orthorhombic Pd3Cu4 (Fmmm, orthorhombic) / r2SCAN meta-GGA / electronic density of states near the Fermi level (within about 0.4 eV): 0.518 states/eV per atom
Sc2NbZn (P4/mmm) / r2SCAN+SOC / electronic density of states near the Fermi level (within about 0.4 eV): 0.836 states/eV per atom
tetragonal ScRu2Ge2 (I4/mmm, tetragonal), Ge-site Ga, with 10% gallium / DFT-LDA / electronic density of states near the Fermi level (within about 0.4 eV): 0.579 states/eV per atom
orthorhombic CaCrO3 (Pnma, orthorhombic) / r2SCAN meta-GGA (remark: not the ground state) / electronic density of states near the Fermi level (within about 0.4 eV): 0.407 states/eV per atom / near-E_F spin polarization: 100 % / maximum spin magnetic moment on a single atom: 1.812 μB [experimental value: ordered moment 1.2 μB (perovskite, for Cr, quoted experimental value)]
tetragonal Sc3CoAu2 (P4/mmm, tetragonal) / DFT (PBEsol) / electronic density of states near the Fermi level (within about 0.4 eV): 0.739 states/eV per atom / near-E_F spin polarization: -0.92 % / maximum spin magnetic moment on a single atom: 0.677 μB
TiNbMo6 (P4/mmm), neutral Ti-on-Nb antisite, 32-atom cell / HSE06 hybrid DFT / electronic density of states near the Fermi level (within about 0.4 eV): 0.576 states/eV per atom
monoclinic Ru3Cu8 (C2/m, monoclinic) / optPBE-vdW / electronic density of states near the Fermi level (within about 0.4 eV): 0.988 states/eV per atom
orthorhombic Sc2ZrNiCu2Al3 (Amm2, orthorhombic), neutral Zr-on-Cu antisite defect, 36-atom supercell / r2SCAN meta-GGA / electronic density of states near the Fermi level (within about 0.4 eV): 0.652 states/eV per atom
triclinic Nb4GeSe8 (P-1, triclinic), neutral Se-site vacancy (site 1 of 4), 26-atom supercell / HSE12 / electronic density of states near the Fermi level (within about 0.4 eV): 0.242 states/eV per atom
tetragonal SnGe (P-4m2, tetragonal), Ge-site P (next to 2 Ge and 2 Sn), 1 of 16 replaced / BEEF-vdW / electronic density of states near the Fermi level (within about 0.4 eV): 0.176 states/eV per atom
orthorhombic Au3Sb2 (Ibam, orthorhombic), Sb-site P, with 12.5% phosphorus / N12 / electronic density of states near the Fermi level (within about 0.4 eV): 0.414 states/eV per atom
tetragonal Zr5Zn (P4/mmm, tetragonal) / HSE03 / electronic density of states near the Fermi level (within about 0.4 eV): 1.031 states/eV per atom / isotropic shear modulus μ (Hill approximation): 41.47 GPa / Hill Young's modulus E_H: 108.4 GPa / elastic constant C11: 149.4 GPa / elastic constant C12: 50.90 GPa / elastic constant C13: 82.04 GPa
cubic Li3BaTa4O12 (Im-3, cubic), neutral Li-site vacancy, 40-atom supercell / HSEsol (remark: doubtful: the average over energy may be far from the value at the Fermi level itself, and can even change the other way) / electronic density of states near the Fermi level (within about 0.4 eV): 0.096 states/eV per atom
orthorhombic Ta2WMo2 (Fmm2, orthorhombic), neutral Ta-on-W antisite defect, 35-atom supercell / r2SCAN+SOC / electronic density of states near the Fermi level (within about 0.4 eV): 0.626 states/eV per atom
Fe3Co4 (R-3m), neutral Fe vacancy (next to 7 Co and 1 Fe), 28-atom cell / r2SCAN meta-GGA / electronic density of states near the Fermi level (within about 0.4 eV): 0.528 states/eV per atom / near-E_F spin polarization: -51.49 % / net spin magnetic moment per cell: 60.02 μB / maximum spin magnetic moment on a single atom: 2.965 μB
hexagonal Nb3S4 (P6_3/m, hexagonal) / MS1 / electronic density of states near the Fermi level (within about 0.4 eV): 0.418 states/eV per atom